DFT results

Calculations on a two-dimensional structure of TiSnSe4 with PW91 (remark: doubtful) yield a density of states within about 0.2 eV of the Fermi level of 0.233 states/eV per atom.
With LDA (VWN), we obtain for hexagonal tantalum ditelluride (space group P6_3/mmc, #194) a density of states within about 0.2 eV of the Fermi level of 0.771 states/eV per atom.
Calculations on trigonal Si2CGe (space group P3m1, #156) with DFT (PBEsol) yield a density of states within about 0.2 eV of the Fermi level of 0.189 states/eV per atom.
Calculations on rhombohedral HfZr4C2O3 (space group R-3m, #166) (at the lattice parameters of HfZr4C2N3) with DFT (PBEsol) yield a density of states within about 0.2 eV of the Fermi level of 0.394 states/eV per atom.
With r2SCAN meta-GGA, we obtain for tetragonal InSnTe2 (space group P4/mmm, #123) (ε_biax = +1% in the (001) plane, all other strains zero) a density of states within about 0.2 eV of the Fermi level of 0.386 states/eV per atom, a mean Fermi velocity of 6.421 10⁵ m/s, an energy relative to the unstrained cell of 2.002 meV/atom and a mean in-plane stress, positive in tension of 1.073 GPa.
Calculations on HfWCN (space group P3m1) (+1.5% uniaxial strain along [0001]) with DFT (PBEsol) yield a density of states within about 0.2 eV of the Fermi level of 0.388 states/eV per atom, a mean Fermi velocity of 3.533 10⁵ m/s, an energy relative to the unstrained cell of 5.478 meV/atom and a uniaxial stress, positive in tension of 10.83 GPa.
With r2SCAN+rVV10, we obtain for orthorhombic Ni2CuSn (space group Pmm2, #25) (at the lattice parameters of Ag2CuSn) a density of states within about 0.2 eV of the Fermi level of 0.878 states/eV per atom.
With r2SCAN meta-GGA, we obtain for tetragonal P2O2Se (space group I4/mmm, #139) (remark: doubtful) a density of states within about 0.2 eV of the Fermi level of 0.077 states/eV per atom.
Calculations on trigonal InCu2 (space group P-3m1, #164) with vdW-DF-cx yield a density of states within about 0.2 eV of the Fermi level of 0.299 states/eV per atom.
With rVV10, we obtain for B2 LiHg (uniaxially strained by -0.75% along [110]) a density of states within about 0.2 eV of the Fermi level of 0.323 states/eV per atom, a mean Fermi velocity of 11.39 10⁵ m/s, an energy relative to the unstrained cell of 0.038 meV/atom and a uniaxial stress, positive in tension of -0.172 GPa.
With optB88-vdW, we obtain for hexagonal IrCoGe (space group P6_3/mmc, #194) a density of states within about 0.2 eV of the Fermi level of 0.697 states/eV per atom.
Calculations on rhombohedral Cd2SSe (space group R-3m, #166) (at the lattice parameters of Hg2SSe) with DFT (PBEsol) (remark: doubtful) yield a density of states within about 0.2 eV of the Fermi level of 0.130 states/eV per atom.
With DFT (PBE), we obtain for tetragonal CoNiSi4 (space group P4/mmm, #123) (ε_biax = +2% in the (001) plane, all other strains zero) a density of states within about 0.2 eV of the Fermi level of 0.197 states/eV per atom.
Calculations on trigonal VMoN2 (space group P3m1, #156) with AM05 yield a density of states within about 0.2 eV of the Fermi level of 0.420 states/eV per atom.
With DFT-LDA, we obtain for tetragonal LuOs2Si2 (space group I4/mmm, #139) (at the lattice parameters of LaOs2Si2) a density of states within about 0.2 eV of the Fermi level of 0.637 states/eV per atom.
Calculations on orthorhombic HfZrTi2NbN5 (space group Imm2, #44) (+2% [010] uniaxial strain, lateral dimensions fixed) with DFT (PBEsol) yield a density of states within about 0.2 eV of the Fermi level of 0.406 states/eV per atom, an energy relative to the unstrained cell of 7.562 meV/atom and a uniaxial stress, positive in tension of 11.52 GPa.
With r2SCAN meta-GGA, we obtain for NiAs-type molybdenum mononitride (space group P6_3/mmc, #194) a density of states within about 0.2 eV of the Fermi level of 0.836 states/eV per atom, a shear modulus (Hill average) of 134.3 GPa, a Young's modulus (Hill average) of 358.3 GPa, an elastic constant C11 of 584.7 GPa, an elastic constant C12 of 249.7 GPa and an elastic constant C13 of 242.8 GPa. Experiment gives MoN (P63mc) a shear modulus of 190 GPa (ultrasonic sound velocities).
With DFT (PBE), we obtain for Al2CoCu (space group P4/mmm) (on the lattice of Ti2CoCu) a density of states within about 0.2 eV of the Fermi level of 0.347 states/eV per atom, a mean Fermi velocity of 6.094 10⁵ m/s, a spin polarisation near the Fermi level of 2.92 % and a largest spin moment on one atom of 0.578 μB.
Calculations on Cu7Al (space group R-3m) with DFT (PBEsol) yield a density of states within about 0.2 eV of the Fermi level of 0.305 states/eV per atom.
With DFT (PBEsol), we obtain for hexagonal ZrNiAl (space group P-62m, #189) (-3% equibiaxial strain in (0001)) a density of states within about 0.2 eV of the Fermi level of 0.683 states/eV per atom and a mean in-plane stress, positive in tension of -1.094 GPa.
Calculations on tetragonal W6RhPt (space group P4/mmm, #123) with PBEsol+SOC yield a density of states within about 0.2 eV of the Fermi level of 0.891 states/eV per atom.
With RPBE, we obtain for a two-dimensional structure of VSSe (remark: doubtful) a density of states within about 0.2 eV of the Fermi level of 0.443 states/eV per atom and a largest spin moment on one atom of 0.782 μB.
Calculations on orthorhombic MnFePdPt (space group Pmm2, #25) with DFT (PBEsol) (remark: not the ground state) yield a density of states within about 0.2 eV of the Fermi level of 0.873 states/eV per atom, a mean Fermi velocity of 3.352 10⁵ m/s, a spin polarisation near the Fermi level of -39.47 % and a largest spin moment on one atom of 3.439 μB.
With r2SCAN+rVV10, we obtain for tetragonal Pd5CdSe (space group P4/mmm, #123) a density of states within about 0.2 eV of the Fermi level of 0.291 states/eV per atom.